[r2SCAN] Tl2GeF6 (space group P-3m1), (11-20) surface, 5.8 Å film: E_vac − E_CBM = 2.4 eV
[r2SCAN+D3(BJ)] ScSeCl (space group Pmmn, orthorhombic): computed band gap Eg = 1.7 eV
[HSE06] ZrPtGe (11-20) surface (space group P6_3mc, hexagonal), 4.3 Å slab: work function Φ = 4.5 eV
[PBEsol] V3Mo4 (space group I4/mmm, tetragonal): B0 = 249 GPa
[r2SCAN] TaTe2 (space group P-6m2), sheet, 2 layers: density of states N(E) averaged over approximately EF ± 0.2 eV = 0.855 states/eV per atom
[r2SCAN] D0c Pt3Al, nickel substituting for aluminum, doped with 25% nickel: density of states N(E) averaged over approximately EF ± 0.4 eV = 0.781 states/eV per atom, near-EF spin polarization = -15.77 %, max. atomic spin moment ms = 1.181 Bohr magnetons
[r2SCAN+rVV10] MgSnSi2O6 (space group R3, rhombohedral), two-dimensional crystal, 2-layer slab (remark: doubtful): IP = 3.7 eV
[SOGGA] TaMn3 (space group P3m1, trigonal), neutral vacant tantalum site (next to 12 Mn and 4 Ta), 36 atoms per supercell (remark: not the ground state; doubtful): max. atomic spin moment ms = 3.251 Bohr magnetons
[PBEsol+DMFT] Cr2MoCo5 (space group Cmmm): largest local d moment surviving at long times in the paramagnet = 0.436 Bohr magnetons, highest instantaneous on-site magnetic moment of the d electrons = 2.086 Bohr magnetons, effective mass enhancement = 1.522
[HSE06] wolframite indium orthoniobate, cadmium substituting for indium, 1 out of 4: computed largest energy gap near the Fermi level = 4.249 eV, computed occupied-unoccupied gap = 0.000 eV, net spin magnetic moment per cell = 1 Bohr magnetons, max. atomic spin moment ms = 0.191 Bohr magnetons
[HSE06] ordered Ba0.5Sr0.5Zn (space group R3m, rhombohedral): density of states N(E) averaged over approximately EF ± 0.4 eV = 0.823 states/eV per atom
[v2-sregTM] Hf4S3Se3Te2 (space group P1), neutral Se-on-S antisite (site 1 of 3), 24-atom cell: density of states N(E) averaged over approximately EF ± 0.4 eV = 0.164 states/eV per atom
[r2SCAN+SOC] TaVSi (100) surface (space group P4/nmm, tetragonal), 12.3 Å slab: E_surf = 2.9 J/m²
[HSE06] Zr3AlC2 MAX phase, magnesium substituting for zirconium (6-fold site), 1 out of 24: density of states N(E) averaged over approximately EF ± 0.4 eV = 0.211 states/eV per atom
[HSE06] MgCdRh8Zn4Ge2 (space group I4/mmm, tetragonal): computed band gap Eg = 0.0 eV
[PBEsol] In3Ga5N4As4 (space group P3m1, trigonal): elastic modulus C33 = 184.5 GPa, elastic modulus C44 = 30.56 GPa, ν (Hill average) = 0.309
[PBEsol] LiSnPbCl5 (space group P1, triclinic) (remark: doubtful: the cell and its end members may not have kept one structure): mixing energy relative to LiSn2Cl5 and LiPb2Cl5 in the P1 structure = -0.257 meV/atom
[PBEsol] TaRu2Fe (space group Fm-3m, cubic), neutral iron-on-tantalum antisite defect, 32 atoms per supercell (remark: doubtful: two programs disagree under PBEsol): density of states N(E) averaged over approximately EF ± 0.4 eV = 0.794 states/eV per atom
[r2SCAN] Mg3SnSe4 (space group I-42m), Cu substituting for Sn, 1 in 5: computed largest energy gap near the Fermi level = 1.460 eV, computed occupied-unoccupied gap = 0.000 eV
[r2SCAN] WTiSi2C4 (11-20) surface (space group P3m1, trigonal), 4.7 Å slab: E_surf = 2.2 J/m²
[LDA] YSc2N3 (100) surface (space group P4/nmm, tetragonal), 9.8 Å slab: E_vac − E_CBM = 2.7 eV
[HSE06] wolframite-type magnesium wolframate, cobalt substituting for magnesium, 1 out of 8: computed largest energy gap near the Fermi level = 4.055 eV, computed occupied-unoccupied gap = 4.055 eV, net spin magnetic moment per cell = 3 Bohr magnetons, max. atomic spin moment ms = 2.704 Bohr magnetons; vs measured: undoped MgWO4 (wolframite, monoclinic, P2/c): band gap 4.06 eV
[PBEsol] YPd4Al3 (space group R-3m, rhombohedral), germanium substituting for aluminum (7-fold site), 1 out of 12: density of states N(E) averaged over approximately EF ± 0.4 eV = 0.413 states/eV per atom
[PBEsol] LaNi2Al5 (space group Immm), Mn substituting for Ni, 1 in 8: density of states N(E) averaged over approximately EF ± 0.4 eV = 0.409 states/eV per atom, near-EF spin polarization = -5.93 %, net spin magnetic moment per cell = 1.135 Bohr magnetons, max. atomic spin moment ms = 1.259 Bohr magnetons